First-principles data

With DFT-r2SCAN, we obtain for ScOs2O6 (P21/m) a cell volume per atom of 10.7 Å³/atom.
Calculations on MnZrCl6 (R3) with r2SCAN+U yield a net spin moment of 0.62 μB per atom.
With r2SCAN+U, we obtain for LiMn5O6 (C222) a cell volume per atom of 12.2 Å³/atom.
With r2SCAN+rVV10, we obtain for GaHfTaO6 (P312) a cell volume per atom of 11.0 Å³/atom.
Calculations on Yb3InF (Pm-3m) with DFT-r2SCAN yield a bulk modulus K of 46 GPa.
Calculations on LiMgAuC4 (C2) with DFT-r2SCAN yield a formation energy per atom of 0.31 eV/atom.
With DFT-PBE, we obtain for ZrCuIn (F-43m) a net spin moment of 0.00 μB per atom.
Calculations on Mo3P (I-42m) with DFT-PBE yield a formation energy per atom of -0.36 eV/atom.
Calculations on Ni2Mn5O12 (P-1) with DFT-PBE yield a decomposition energy (negative if stable) of 25 meV per atom.
Calculations on ScAuSi (F-43m) with r2SCAN+rVV10 yield a cell volume per atom of 19.3 Å³/atom. As measured, ScAuSi (P-6m2) has a volume of 17.42 Å³/atom (diffraction).
With DFT-r2SCAN, we obtain for GdAlF6 (R-3) a formation energy per atom of -4.08 eV/atom.
With DFT-PBE, we obtain for NaErO2 (C2/c) (remark: 4f moments left out) a net spin moment of 0.00 μB per atom.
With DFT-PBE, we obtain for Lu4Pt3Ge2 (P-62m) a formation energy per atom of -0.95 eV/atom.
Calculations on TaCo2Be (Fm-3m) with DFT-PBE yield a net spin moment of 0.24 μB per atom.
Calculations on LiCr2F6 (P42nm) with r2SCAN+U yield a formation energy per atom of -2.96 eV/atom.
With DFT-r2SCAN, we obtain for K2MgCd3Bi4 (P-4m2) a mass per unit volume of 6.52 g/cm³, a decomposition energy (negative if stable) of 16 meV per atom, a crystal binding energy relative to isolated atoms of 1.89 eV/atom and a Fermi-level density of states of 0.44 per eV per atom.
Calculations on HfFe4Si2 (P42/mnm) with DFT-PBE yield a modulus of rigidity of 97 GPa and a modulus of elasticity in tension of 246 GPa.
Calculations on RuVO2F6 (P2_1) (transition: Néel) with r2SCAN linear response, mean field yield a linear-response MFA antiferromagnetic transition temperature T_N of 593 K.
Calculations on V5Pt3N (P63/mcm) with DFT-r2SCAN yield a net spin moment of 0.00 μB per atom.
With r2SCAN+rVV10, we obtain for La2TeS3 (Pma2) a net spin moment of 0.00 μB per atom.
With DFT-PBE, we obtain for NaHf4S8 (F-43m) a mass per unit volume of 5.40 g/cm³, a decomposition energy (negative if stable) of 29 meV per atom, a crystal binding energy relative to isolated atoms of 5.46 eV/atom and a Fermi-level density of states of 0.30 per eV per atom.
Calculations on Pd2TeO6 (P312) with DFT-r2SCAN yield a decomposition energy (negative if stable) of 6 meV per atom.
Calculations on TiOF2 (P3_121) with DFT-HSE06 yield a calculated minimum direct band gap of 4.69 eV.
With r2SCAN+U+rVV10, we obtain for Rb2MnF5 (Cmc2_1) a mass per unit volume of 3.62 g/cm³ and a decomposition energy (negative if stable) of 25 meV per atom.
With DFT-r2SCAN, we obtain for Cs2Cd3Nb2S9 (P1) a mass per unit volume of 3.79 g/cm³ and a decomposition energy (negative if stable) of 107 meV per atom.
With DFT-r2SCAN, we obtain for Cs3TaSnP4 (Cmm2) a net spin moment of 0.00 μB per atom.
Calculations on CsHPO3 (P-1) with r2SCAN+rVV10 yield a mass per unit volume of 3.27 g/cm³, a decomposition energy (negative if stable) of 53 meV per atom and a crystal binding energy relative to isolated atoms of 4.56 eV/atom.
Calculations on CsRbCo2O5 (R3) with DFT-r2SCAN yield a cell volume per atom of 21.1 Å³/atom.
With r2SCAN+rVV10, we obtain for FePS (P2_1/c) a mass per unit volume of 5.03 g/cm³, a decomposition energy (negative if stable) of -21 meV per atom and a crystal binding energy relative to isolated atoms of 4.39 eV/atom. When it is measured, the density is 4.84 g/cm³ (arsenopyrite type, 298 K, X-ray density).
Calculations on B1 MgO with r2SCANh yield a formation energy per atom of -2.99 eV/atom. In experiments on it, the formation enthalpy is -601.6 kJ/mol.
Calculations on KPdCrF6 (F-43m) with r2SCAN+U yield a calculated minimum direct band gap of 2.31 eV.
Calculations on CsAgZnS2 (Cmme) with r2SCAN+rVV10 yield a mass per unit volume of 4.79 g/cm³, a decomposition energy (negative if stable) of -10 meV per atom and a crystal binding energy relative to isolated atoms of 3.29 eV/atom.